hybrid DFT (HSE06) predicts that In2SnS [I-42d, tetragonal] has a Young's modulus E from the HSE06 hybrid functional of 48 GPa, a HSE06 shear modulus G of 18 GPa and a bulk modulus of 42.3 GPa.
hybrid DFT (HSE06) gives BaCaSn [Pnma, orthorhombic] a Young's modulus E from the HSE06 hybrid functional of 48 GPa, a modulus of rigidity of 19.6 GPa, a HSE06 bulk modulus of 29 GPa and a Poisson ratio of the polycrystal of 0.224.
In experiments on V3O5 (P2/c), the bulk modulus is 269 GPa (single crystal, isothermal, linear PV fit, diamond anvil cell XRD). hybrid DFT (HSE06) predicts that low-temperature V3O5 has a Young's modulus E from the HSE06 hybrid functional of 255 GPa, a HSE06 shear modulus G of 98 GPa and a bulk modulus of 215.4 GPa.
hybrid DFT (HSE06) gives K2Ti4O9 [C2/m] a Young's modulus E from the HSE06 hybrid functional of 88 GPa, a HSE06 shear modulus G of 34 GPa, a HSE06 bulk modulus of 74 GPa and a specific acoustic impedance of 20.22 MRayl.
In experiments on Ni2GeO4 (Fd-3m), the bulk modulus is 203 GPa. hybrid DFT (HSE06) gives Ni2GeO4 [Fd-3m] a Young's modulus E from the HSE06 hybrid functional of 241 GPa, a HSE06 shear modulus G of 92 GPa and a bulk modulus of 206.5 GPa.
hybrid DFT (HSE06) gives gamma-CoV2O6 [P-1] a Young's modulus E from the HSE06 hybrid functional of 117 GPa, a HSE06 shear modulus G of 47 GPa, a HSE06 bulk modulus of 75 GPa and a specific modulus of 27.6 GPa cm³/g.
hybrid DFT (HSE06) predicts that Li3Ni4SbO8 [C2/m, monoclinic] has a Young's modulus E from the HSE06 hybrid functional of 201 GPa, a HSE06 shear modulus G of 79 GPa, a HSE06 bulk modulus of 143 GPa and a specific acoustic impedance of 37.51 MRayl.
In experiments on Sr(N3)2 (Fddd), the bulk modulus is 49.1 GPa. hybrid DFT (HSE06) gives Sr(N3)2 [Fddd, orthorhombic] a Young's modulus E from the HSE06 hybrid functional of 47 GPa, a modulus of rigidity of 18.3 GPa, a HSE06 bulk modulus of 38 GPa and a Poisson ratio of the polycrystal of 0.295.
hybrid DFT (HSE06) predicts that ThP2S6 [P4_2/m, tetragonal] has a Young's modulus E from the HSE06 hybrid functional of 26 GPa, a modulus of rigidity of 10 GPa, a bulk modulus of 21 GPa, a minimum shear modulus of 3.4 GPa and a minimum linear compressibility normalized by volumetric compressibility (β_min/β_V) of 5.3 %.
hybrid DFT (HSE06) predicts that Sr3Fe2O5 [Immm] has a Young's modulus E from the HSE06 hybrid functional of 151 GPa, a HSE06 shear modulus G of 60 GPa and a bulk modulus of 107.4 GPa.
As measured, CaMnSi2O6 (C2/c) has a bulk modulus of 97.3 GPa (single crystal, high-pressure single-crystal X-ray diffraction). hybrid DFT (HSE06) gives CaMnSi2O6 [C2/c] a Young's modulus E from the HSE06 hybrid functional of 137 GPa, a modulus of rigidity of 54 GPa, a bulk modulus of 97 GPa, a minimum shear modulus of 32.5 GPa and an A^U of 0.991.